compound; space group; system; theory; average volume per atom [Å³ per atom]; observed
NiPtAl2; P4/mmm; -; HSE06; 13.2; -
cubic LaCoO3; Pm-3m; -; PET-OMat-S (machine-learned potential); 11.3; volume 11.15 Å³/atom (diffraction)
Sc5HfN6; C2/m; uniaxial strain ∥ [100]: -1.5%; r2SCAN; 11.3; -
RbNaPb2P2; P3m1; -; HSE06; 30.3; -
Ta2Ir5RuC4; I4/mmm; -; HISS; 11.4; -
Sb2STe2; P2/m; uniaxial strain ∥ [010]: -2%; PET-MAD-S 1.6+D3(BJ) (machine-learned potential); 29.8; -
Mo3Si5Ge; C2; -; PBEsol; 13.5; -
Mo4TiSSe9; P3m1; -; rVV10; 21.1; -